1. alpha-As₂Te₃, Be atom occupying an As lattice site (BeAs) (6-fold site), substituted fraction x = 1/12: HSE06 calculated widest gap near the Fermi level 0.754 eV, calculated gap between filled and empty levels 0.000 eV [measured: undoped As2Te3 (monoclinic, C2/m): band gap 1.0 eV (0 K)]
2. MoSeTe₃W (space group Pmm2), Br atom occupying a Te lattice site (BrTe) (site 1 of 3), substituted fraction x = 1/12: r2SCAN+rVV10 calculated widest gap near the Fermi level 0.460 eV, calculated gap between filled and empty levels 0.000 eV
3. pyrochlore Lu₂O₇Sn₂, Sr atom occupying a Lu lattice site (SrLu), substituted fraction x = 1/8: HSE06 (remark: doubtful: the moment doesn't fit the electron count, so bands are partly filled on this k-mesh) calculated widest gap near the Fermi level 4.241 eV, calculated gap between filled and empty levels 0.000 eV, net spin moment of the cell 0.751 μB, largest spin moment on one atom 0.085 μB
4. MnGa2Se4 (space group I-4): HSE06 calculated widest gap near the Fermi level 2.459 eV, calculated gap between filled and empty levels 2.459 eV, largest spin moment on one atom 4.556 μB [measured: optical gap 2.5 eV (at 298 K, from a Tauc plot of absorption, on a single crystal), ordered moment 4.8 μB (for Mn, neutron powder diffraction at 4.2 and 3 K)]
5. Mg₄Pb₄S₇Se (space group C2/m), neutral Pb vacancy (VPb) (site 2 of 2), 32-atom supercell: r2SCAN calculated widest gap near the Fermi level 1.258 eV, calculated gap between filled and empty levels 0.000 eV
6. Ag₂BGaSe₄ (space group I4̄), Al atom occupying a Ga lattice site (AlGa), substituted fraction x = 1/4: DD-RSH-CAM calculated widest gap near the Fermi level 2.189 eV, calculated gap between filled and empty levels 2.189 eV
7. In2AlP3 (space group Pm), Si substituting for Al (site 2 of 2), 1 in 4: vdW-DF-C09 calculated widest gap near the Fermi level 0.804 eV, calculated gap between filled and empty levels 0.000 eV
8. Cd3Hg3S5Te (space group P3m1): HSE06 (remark: doubtful: the run may have ended in a false, metastable or unconverged electronic or spin state) calculated widest gap near the Fermi level 0.242 eV, calculated gap between filled and empty levels 0.242 eV